{"compound": "trigonal SnMn2Tl3Br9", "space_group": "P-3m1, #164", "method": "hybrid DFT (HSE06)", "max. abs. magnetic moment per Mn atom (within atomic spheres) [μ_B]": 4.47}
{"compound": "Fe5(PO4)4", "space_group": "P-1", "method": "hybrid DFT (HSE06)", "max. abs. magnetic moment per Fe atom (within atomic spheres) [μ_B]": 4.05, "max. abs. magnetic moment per O atom (within atomic spheres) [μ_B]": 0.12}
{"compound": "tetragonal CrTl2Cl4", "space_group": "I4/mmm, #139", "method": "hybrid DFT (HSE06)", "max. abs. magnetic moment per Cr atom (within atomic spheres) [μ_B]": 3.47}
{"compound": "LiFe2OF5", "space_group": "Pc", "method": "hybrid DFT (HSE06)", "max. abs. magnetic moment per Fe atom (within atomic spheres) [μ_B]": 3.90}
{"compound": "trigonal MnYNaBr6", "space_group": "P-31c, #163", "method": "hybrid DFT (HSE06)", "max. abs. magnetic moment per Mn atom (within atomic spheres) [μ_B]": 4.57}
{"compound": "monoclinic WNiSr2O6", "space_group": "C2/m, #12", "measured": "WNiSr2O6 (I4/m): ordered moment = 1.9 μB (for Ni, give or take 0.2, at 1.5 K, by neutron diffraction, on a powder)", "method": "hybrid DFT (HSE06)", "max. abs. magnetic moment per Ni atom (within atomic spheres) [μ_B]": 1.73}
{"compound": "Cu3Nb14S24", "space_group": "P1", "method": "hybrid DFT (HSE06)", "max. abs. magnetic moment per Nb atom (within atomic spheres) [μ_B]": 0.86}
{"compound": "orthorhombic V6O11", "space_group": "Cmcm, #63", "method": "hybrid DFT (HSE06)", "max. abs. magnetic moment per V atom (within atomic spheres) [μ_B]": 1.44}